Simulation summary

Formula	Symmetry	Case	Method	Remark	Top optical phonon [cm-1]	observed
Pd4Ag3	I4/mmm	-	PET-OMat-S (machine-learned potential)	without LO-TO splitting	189	-
HgCd3Se2Te2	Amm2	-	DFT (r2SCAN)	without LO-TO splitting	166	-
Li2CdGeSe2Te2	C2, #5	-	DFT (r2SCAN)	without LO-TO splitting	358	-
Pd2Ni4ZnCd5	I4/mmm, #139	-	DFT (r2SCAN)	without LO-TO splitting	232	-
TaAl2	P6222, #180	at 10 gigapascals	SevenNet-0 (machine-learned potential)	without LO-TO splitting	339	-
CdI2-type nickel(IV) oxide	-	-	HSE06+D3(BJ)	without LO-TO splitting	722	-
IrPtCu2Al4	P3m1, #156	-	PET-OMat-S (machine-learned potential)	without LO-TO splitting	367	-
KNaBa2Br6	R3, #146	-	hybrid DFT (HSE06)	without LO-TO splitting	128	-
Be2Cd3S3Se2	R3m, #160	-	DFT (r2SCAN)	without LO-TO splitting	614	-
SnGe6Si	P3m1, #156	-	hybrid DFT (HSE06)	without LO-TO splitting	376	-
CaAgCuSi2	I-4m2	at 6 GPa	HISS	without LO-TO splitting	494	-
wurtzite CdTe	P63mc	-	hybrid DFT (HSE06)	without LO-TO splitting	141	CdTe (F-43m): highest zone-centre phonon 141 cm⁻¹ (Raman scattering)
SrNiSi	P4/nmm	-1% biaxial strain in the (001) plane	DFT-PBEsol	without LO-TO splitting	365	-
NaAl2BiO6	R3, #146	with the lattice vectors of NaTi2BiO6	DFT (r2SCAN)	without LO-TO splitting	636	-
CdAl4P4Se	R3m, #160	-	PET-OMAD-S (machine-learned potential)	without LO-TO splitting	446	-
ScZr2MgN	P4/mmm, #123	-	hybrid DFT (HSE06)	without LO-TO splitting	527	-
IrPt2Pd	P4/mmm, #123	-	DFT (r2SCAN)	without LO-TO splitting	197	-
BaCu2Al	R-3m, #166	[0001] axis strained by +2.25%, remaining dimensions unchanged	DFT-PBEsol	without LO-TO splitting	321	-
MgMnCo2	P4/mmm	-0.75% biaxial strain in the (001) plane	DFT-PBEsol	without LO-TO splitting	306	-
HfTa2Nb2	C2/m, #12	with the lattice vectors of TiTa2Nb2	PET-OMAD-S (machine-learned potential)	without LO-TO splitting	177	-
In2O3	Pbcn	-	DFT-PBEsol	without LO-TO splitting	598	In2O3 (cubic bixbyite, Ia-3): highest zone-centre phonon 636.2 cm⁻¹ (single crystal, 10 K, Raman spectroscopy)
Mg2Zn3S4Se	R3m, #160	-	DFT (r2SCAN)	without LO-TO splitting	387	-
InSCl	P21/m, #11	-	rVV10	doubtful: it relaxed to a cell whose proportions differ from the given one's by over 8%; without LO-TO splitting	338	-
CdLaYAl	F-43m	on the lattice of MgLaYAl	DFT (r2SCAN)	without LO-TO splitting	201	-
BeGaAlSe4	I-4, #82	+1.6% (001) biaxial strain, out-of-plane dimension fixed	DFT-PBEsol	without LO-TO splitting	480	-
ZrTiSi2	Pmc21	-	DFT-PBEsol	without LO-TO splitting	438	-
BaMg2Cu2	I4/mmm, #139	-	PET-MAD-S 1.6 (machine-learned potential)	without LO-TO splitting	239	-
Mo3W5	C2, #5	-	SevenNet-l3i5 (machine-learned potential)	without LO-TO splitting	225	-
Mg3SnTe4	R-3m, #166	-	DFT (r2SCAN)	without LO-TO splitting	266	-
Ba3MgN	Pm-3m, #221	-	DFT-PBEsol	without LO-TO splitting	130	-
MnSc2S2Se2	P1, #1	-	SevenNet-l3i5 (machine-learned potential)	without LO-TO splitting	309	-
MgNiGa	I4mm, #107	-	hybrid DFT (HSE06)	without LO-TO splitting	306	-